Simulation summary

With PET-OMat-S (machine-learned potential), we obtain for B2AsSb (P-4m2, No. 115) (-2.25% [001] uniaxial strain) a volume of 15.9 Å3/atom. Calculations on Ca2MgSe3 (Immm) with HSE06 yield a computed bandgap of 3.25 eV. Calculations on Hg2Zn4TeSSe4 (C2, No. 5) (applied [100]–[010] shear of +3.6%) with HSE06 yield a computed minimum direct energy gap of 1.235 eV, a strain energy of 3.375 meV per atom and a stress in shear of 1.180 GPa. Calculations on B2 NiMn (+3% [001] uniaxial strain) with rMS-RPBEl yield a volume of 12.4 Å3/atom. Measurements on unstrained NiMn (Pm-3m) find a volume of 13.23 Å³/atom (diffraction). With AM05, we obtain for Sc3Ir3Rh3AlGa2 (Imm2, No. 44) (remark: doubtful: it includes the strain energy of another functional's geometry) an E_f of -0.92 eV atom⁻¹. Calculations on ZrTaW8 (P-1, No. 2) with HSE06 yield an E_f of 0.03 eV atom⁻¹. Calculations on CaLaAuCu (F-43m) with LDA yield a computed bandgap of 0.00 eV. With M06-SX, we obtain for Mg2Hg2SeS3 (Pm, No. 6) a computed bandgap of 2.00 eV.